| crystal | symmetry | system | method | V/N [Å³/atom] | lab value |
|---|---|---|---|---|---|
| CrMo<sub>3</sub>Ru<sub>2</sub> | R-3m | - | HSE06 | 14.4 | - |
| CsK<sub>2</sub>ScP<sub>2</sub>O<sub>8</sub> | P-3m1 | [11-20] axis strained uniaxially by +1.2% | PET-OMAD-S (machine-learned potential) | 14.7 | unstrained CsK2ScP2O8 (P-3m1): volume = 14.72 Å³/atom (293 K, diffraction) |
| Ga<sub>4</sub>SbPBi<sub>2</sub> | I-4 | - | MACE-MPA-0 (machine-learned potential) | 28.4 | - |
| PtSe<sub>2</sub>O<sub>8</sub> | C2/m | - | HSE06+D3 | 15.0 | - |
| WMoSi<sub>4</sub>C<sub>6</sub> | P3m1 | - | r2SCAN | 11.2 | - |
| SrPbSSe | P4/mmm | - | MS0 | 28.7 | - |
| HgPbSn<sub>2</sub>Te<sub>4</sub> | P2/m | - | BEEF-vdW | 33.8 | - |
| TaRuIrAl | Pmmm | - | vdW-DF-cx | 14.8 | - |
| Mg<sub>2</sub>HgZn<sub>2</sub>S<sub>5</sub> | R3m | - | r2SCAN | 22.0 | - |
| YZnSn2 | P4/nmm | +1% biaxial strain in the (001) plane | r2SCAN+SOC | 23.5 | - |
| ScInSb<sub>2</sub>Se<sub>2</sub>Te<sub>4</sub> | Pm | - | BEEF-vdW | 32.1 | - |
| Zr<sub>6</sub>ZnSn | Pm-3 | - | PET-OMat-S (machine-learned potential) | 21.6 | - |
| CoB | Cmcm | - | MACE-MPA-0 (machine-learned potential) | 7.9 | CoB (Pnma): volume = 7.86 Å³/atom (diffraction) |
| magnesium germanium nitride | R3m | [0001] axis strained uniaxially by -0.5% | r2SCAN | 11.9 | - |
| SrCaLa<sub>2</sub>Pd<sub>4</sub>As<sub>4</sub> | C2/m | - | BEEF-vdW | 23.2 | - |
| Ti<sub>4</sub>AgAl<sub>3</sub> | Pmmm | - | rev-vdW-DF2 | 16.2 | - |
| TaPdCu<sub>4</sub> | F-43m | - | BLYP | 13.8 | - |
| D022 TaNi3 | I4/mmm | -2.4% biaxial strain in the (100) plane | HSE06 | 11.7 | unstrained TaNi3 (I4/mmm): volume = 12.26 Å³/atom (diffraction) |
| C5Sn3 | R3m | - | SevenNet-l3i5 (machine-learned potential) | 13.8 | - |
| ordered InP<sub>0.5</sub>As<sub>0.5</sub> | P3m1 | - | SCAN | 26.8 | - |
| ZrAuAl2 | P4/mmm | - | optB88-vdW | 17.8 | - |
| yttrium zirconate | C2/m | - | PET-MAD-S 1.6 (machine-learned potential) | 16.3 | - |
| CaZn<sub>3</sub>SeTe<sub>3</sub> | R3m | - | SevenNet-l3i5 (machine-learned potential) | 31.1 | - |
| Y<sub>2</sub>ScPt<sub>6</sub>Pd<sub>3</sub> | C2/m | (010) biaxial strain, ε = +0.75% | r2SCAN | 16.9 | - |